Simulation summary

## zinc hydroxyfluoride (Zn(OH)F) (space group R3m, #160)
r²SCAN+rVV10 results
mean atomic volume: 10 Å³/atom
expt.: Zn(OH)F (Pnma): volume 9.38 Å³/atom (diffraction)

## BeICl (space group P42/nmc, #137)
r²SCAN+rVV10 results
mean atomic volume: 26 Å³/atom